Volume, by material and method

### SrPb (Cmcm)
| source | value | notes |
|---|---|---|
| expt. | 35.66 Å³/atom | diffraction |
| PBE | 37.42 Å³/atom | calculated |
| PBEsol | 35.41 Å³/atom | calculated |
| LDA | 33.88 Å³/atom | calculated |

### Cu3Mn2F12·12H2O (P-1)
| source | value | notes |
|---|---|---|
| expt. | 8.80 Å³/atom | diffraction |
| r2SCAN+U | 8.53 Å³/atom | calculated |

### USn3 (Pm-3m)
| source | value | notes |
|---|---|---|
| expt. | 24.75 Å³/atom | diffraction |
| expt. | 24.38 Å³/atom | diffraction |
| expt. | 24.49 Å³/atom | diffraction |
| r2SCAN | 25.5 Å³/atom | calculated |
| PBE | 24.97 Å³/atom | calculated |

### anti-ReO3-type Na3N
| source | value | notes |
|---|---|---|
| expt. | 26.37 Å³/atom | 293 K, diffraction |
| r2SCAN | 26.1 Å³/atom | calculated |
| LDA | 24.59 Å³/atom | calculated |
| HSE06 | 25.96 Å³/atom | calculated |

### suolunite (Ca2Si2O5(OH)2·H2O)
| source | value | notes |
|---|---|---|
| expt. | 10.29 Å³/atom | diffraction |
| r2SCAN+rVV10 | 10.08 Å³/atom | calculated |
| r2SCAN | 10.25 Å³/atom | calculated |
| the RPA on the volume (on r2SCAN's orbitals) | 10.34 Å³/atom | calculated |

### Ba2YBiO6 (Fm-3m)
| source | value | notes |
|---|---|---|
| expt. | 15.73 Å³/atom | diffraction |
| HSE06+D3 | 15.34 Å³/atom | calculated |

### C4H16I4N2O2Sn (P21/c)
| source | value | notes |
|---|---|---|
| expt. | 13.93 Å³/atom | 296 K, diffraction |
| r2SCAN+rVV10 | 13.38 Å³/atom | calculated |

### Cs3Fe2F9 (P63/mmc)
| source | value | notes |
|---|---|---|
| expt. | 18.45 Å³/atom | diffraction |
| PBE+U | 19.66 Å³/atom | calculated |
| r2SCAN+U | 18.35 Å³/atom | calculated |

### Na2Cu2(P2O7)F2 (C2/c)
| source | value | notes |
|---|---|---|
| expt. | 11.61 Å³/atom | 120 K, diffraction |
| r2SCAN | 11.59 Å³/atom | calculated |
| r2SCAN+U | 11.61 Å³/atom | calculated |

### SmMn(SeO3)2Cl (P-1)
| source | value | notes |
|---|---|---|
| expt. | 15.77 Å³/atom | diffraction |
| r2SCAN+U | 15.87 Å³/atom | calculated |

### KEuPSe4 (P21/m)
| source | value | notes |
|---|---|---|
| expt. | 29.30 Å³/atom | 173 K, diffraction |
| PBEsol | 28.1 Å³/atom | calculated |
| PBE | 30.52 Å³/atom | calculated |
| LDA | 26.33 Å³/atom | calculated |

### monoclinic K3Fe(CN)6 (P21/c)
| source | value | notes |
|---|---|---|
| expt. | 18.33 Å³/atom | diffraction |
| r2SCAN | 18.2 Å³/atom | calculated |

### CsCl-type AgGd
| source | value | notes |
|---|---|---|
| expt. | 24.11 Å³/atom | diffraction |
| expt. | 24.76 Å³/atom | diffraction |
| expt. | 24.51 Å³/atom | diffraction |
| expt. | 24.37 Å³/atom | diffraction |
| LDA | 22.66 Å³/atom | calculated |
| PET-OMat-S (machine-learned potential) | 25.04 Å³/atom | calculated |
| r2SCAN | 24.28 Å³/atom | calculated |

### B-type AlP3O9
| source | value | notes |
|---|---|---|
| expt. | 13.98 Å³/atom | 296 K, diffraction |
| r2SCAN | 14.08 Å³/atom | calculated |
| r2SCAN+rVV10 | 13.91 Å³/atom | calculated |

### Sc2Re3Si4 (P41212)
| source | value | notes |
|---|---|---|
| expt. | 15.04 Å³/atom | diffraction |
| r2SCAN | 14.98 Å³/atom | calculated |

### EuGd2BeO5 (P21/c)
| source | value | notes |
|---|---|---|
| expt. | 12.01 Å³/atom | diffraction |
| r2SCAN | 12.04 Å³/atom | calculated |